NaY2AgSe4 (P2/m), -1% uniaxial strain along [010]
functional: GGA-PBEsol
energy relative to the unstrained cell: 0.611 meV/atom
uniaxial stress, positive in tension: -0.823 GPa

CsRbCa2As2 (P4mm)
functional: r²SCAN
density: 3.421 g/cm³
mean distance to the nearest neighbour: 3.193 Å
lattice constant a: 5.173 Å
lattice constant c: 8.133 Å
mean distance from the As site to its 4 nearest neighbours: 2.973 Å

ZnCd2C3N6 (C2/m)
functional: GGA-PBEsol
volume: 12 Å³/atom

Hf2PTe2 (C2/m)
functional: DFT-LDA
density of states within about 0.4 eV of the Fermi level: 0.336 states/eV per atom

TiNb5Sb2 (P-4m2)
functional: SG4
volume: 18 Å³/atom

SrYAg2 (P4/mmm)
functional: r²SCAN
resistivity from phonons at 300 K (in the basal plane): 19.43 μΩ cm
resistivity from phonons at 300 K (along c): 25.18 μΩ cm
electron-phonon coupling constant λ: 0.435
electrons' mean free path at 300 K: 6.244 nm

CuSn (P6/mmm)
functional: r²SCAN
lowest optical phonon at the zone centre (negative if imaginary): 34.89 cm⁻¹

RbNa2H3 (Immm)
functional: rSCAN
volume: 18 Å³/atom

tetrarooseveltite (BiAsO4), -1% biaxial strain in the (110) plane
functional: DFT-LDA
calculated band gap: 2.6 eV

Cu2ZnCl4 (I-42m)
functional: GGA-PBEsol
volume: 21 Å³/atom

GeO2 (C2)
functional: r²SCAN
volume: 16 Å³/atom
experiment: GeO2 (P42/mnm): volume 9.23 Å³/atom (diffraction)

PtGeSi (Imm2)
functional: optB88-vdW
density of states within about 0.2 eV of the Fermi level: 0.512 states/eV per atom
mean Fermi velocity: 7.201 10⁵ m/s